| crystal | space group | case | observed | theory | remark | result |
|---|---|---|---|---|---|---|
| VW$_{2}$Ti$_{2}$N$_{5}$ | #107 | - | - | DFT (PBEsol) | - | mass density 10.25 g/cm3; average nearest-neighbor distance 2.075 Å; a-axis lattice constant 2.981 Å; cell length c 21.32 Å; ⟨d⟩ from the W site to its 6 NNs 2.133 Å |
| GeSe (germanium selenide) | #186 | - | - | rev-vdW-DF2 | - | E − E(Pnma) 152.0 meV per atom |
| CrCo3Si4 | R3 | - | - | DFT (PBE) | - | net magnetization 0.11 μB per atom |
| TaNbC$_{2}$ | #123 | - | - | DFT (PBE) | without LO-TO splitting | highest optical phonon frequency at Γ 593 cm⁻¹ |
| MnCrCdO$_{4}$ | #15 | [100], [010] shear strain component = +1.8% | - | AM05 | - | net magnetization 0.00 μB per atom |
| KSrVO$_{4}$ (potassium strontium vanadate) | #62 | -1.5% biaxial strain parallel to (100) | - | DFT (PBE) | - | longest Sr–X distance (X = first-shell neighbor) 2.742 Å; out-of-plane strain normal to (100) 0.920 % |
| Ba2TiSnO6 | Pmm2 | -2% biaxial strain in the (001) plane | - | DFT (PBE) | - | a-axis lattice constant 4.019 Å; b-axis length 7.984 Å; cell length c 4.259 Å; mass density 6.528 g/cm3; average nearest-neighbor distance 2.129 Å; shortest bond length from Ba to its first coordination sphere 2.807 Å |
| Re$_{2}$Hf | #194 | - | - | DFT (r2SCAN) | without LO-TO splitting | highest optical phonon frequency at Γ 250 cm⁻¹ |
| Li$_{8}$Te$_{3}$O | #221 | - | - | MACE-MPA-0 (machine-learned potential) | - | volume 19.1 Å³ per atom |
| rock-salt hafnium carbide | #225 | +0.5% biaxial strain parallel to (110) | - | optB88-vdW | - | electronic DOS in a window of about ±0.2 eV centered on the Fermi energy 0.141 states/eV per atom; strain energy per atom 1.038 meV per atom; mean in-plane normal stress in the tension-positive convention 2.591 GPa |
| Mo$_{2}$Se$_{3}$Te | #156 | uniaxially strained by -1.5% along [11-20] | - | optB88-vdW | - | volume 22.7 Å³ per atom |
| ZnAg$_{2}$SiH$_{8}$ | #156 | in the Ag$_{2}$ZnGeH$_{8}$ lattice | - | DFT (PBE) | - | electronic DOS in a window of about ±0.4 eV centered on the Fermi energy 0.134 states/eV per atom |
| wurtzite MgS | P63mc | +1.6% biaxial strain in the (0001) plane, other dimensions held | - | GW (G0W0 from PBE) | - | theoretical band-gap energy 4.87 eV |
| CuAuHf$_{2}$Si$_{4}$ | #115 | +1.6% biaxial strain parallel to (110) | - | DFT (PBEsol) | doubtful | strain energy per atom 7.065 meV per atom |
| IrNi2Au | Pmmm | at 3 GPa | - | MS2 | - | electronic DOS in a window of about ±0.2 eV centered on the Fermi energy 1.014 states/eV per atom; mean Fermi speed 3.059 10⁵ m/s; near-E$_{F}$ spin polarization -7.08 %; largest local spin magnetic moment μ$_{spin}$ 0.645 μ_B |
| Sn$_{4}$PbS$_{5}$ | #139 | uniaxially strained by +1% along [110] | - | DFT (PBEsol) | - | volume 24.2 Å³ per atom |
| Al$_{2}$YLaO$_{6}$ | #123 | uniaxially strained by -1.6% along [001] | - | SevenNet-l3i5 (machine-learned potential) | without LO-TO splitting | highest optical phonon frequency at Γ 737 cm⁻¹ |
| Ru$_{4}$WNbTa$_{2}$ | #99 | P = 4 GPa | - | DFT (r2SCAN) | - | volume 15.4 Å³ per atom |
| TiWAl6 | P4/mmm | - | - | DFT (PBEsol) | - | formation enthalpy -0.28 eV per atom |
| 6H-silicon carbide | - | +2% biaxial strain parallel to (10-10) | unstrained SiC (6-layer polytype, P63mc): volume 10.36 Å³/atom (diffraction) | PET-OMat-S (machine-learned potential) | - | volume 10.8 Å³ per atom |
| WNbSi | #189 | in the NbMnSi lattice | - | DFT (PBEsol) | - | electronic DOS in a window of about ±0.2 eV centered on the Fermi energy 0.368 states/eV per atom |
| Al$_{7}$Cu$_{3}$Ir$_{2}$Ru$_{2}$ | #99 | +2.4% biaxial strain parallel to (100) | - | PET-OMAD-S (machine-learned potential) | - | strain energy per atom 10.66 meV per atom; mean in-plane normal stress in the tension-positive convention 5.302 GPa |
| ScAlO$_{3}$ (scandium aluminate) | #155 | P = 2 GPa | ScAlO3 (Pnma) at ambient pressure: volume 9.30 Å³/atom (293 K, diffraction) | rigid-ion Morse (force field) | - | volume 10.0 Å³ per atom |
| AlGa$_{3}$P$_{2}$As$_{2}$ | #8 | uniaxially strained by +0.75% along [001] | - | DFT (PBE) | doubtful | ε$_{s}$ 13.7 |